Simulation summary

According to r2SCAN, Ag replacing Rh (Ag(Rh)) in Sc3Rh2In3 (P-62m) (1 in 6) has an a-axis length of 7.434 angstrom, a c-axis length of 3.355 angstrom, an average bond length at the dopant site (11 nearest neighbors) of 3.000 angstrom and a ΔV_atom/V_atom of 1.929 %.

At the r2SCAN level, TaRuO4 (I41md) shows an a-axis length of 6.762 angstrom, a c-axis length of 5.886 angstrom, a mass density of 8.540 g/cc, an average nearest-neighbour interatomic distance of 1.968 angstrom and a minimum nearest-neighbour distance of 1.933 angstrom.

At the r2SCAN level, Ti2PtNiGe2 (Pm) shows an a-axis length of 7.110 angstrom, a b-axis lattice constant of 4.085 angstrom and a c-axis length of 13.58 angstrom.

According to r2SCAN, A-site-ordered perovskite CaPd3V4O12 has an a-axis length of 7.390 angstrom. Measurements on CaPd3V4O12 (Im-3) find a = 7.403 Å (300 K, diffraction).

According to r2SCAN, C substituting for N in YTiNO2 (I212121) (1 in 8) has an a-axis length of 5.460 angstrom, a b-axis lattice constant of 5.507 angstrom, a c-axis length of 7.692 angstrom, an average bond length at the dopant site (2 nearest neighbors) of 1.980 angstrom and a ΔV_atom/V_atom of 0.757 %.

According to PBEsol, ordered Hf0.5Ti0.5As0.5P0.5 (P-3m1) has an a-axis length of 3.599 angstrom, a c-axis length of 12.15 angstrom, a mass density of 8.099 g/cc, an average nearest-neighbour interatomic distance of 2.518 angstrom and a minimum nearest-neighbour distance of 2.435 angstrom.

At the PBEsol level, Nb2FeRh9 (P4/mmm) shows an a-axis length of 3.819 angstrom and a c-axis length of 11.42 angstrom.

According to HSE06, RbNa2Bi (Pmmn) has an a-axis length of 5.496 angstrom and a b-axis lattice constant of 7.293 angstrom.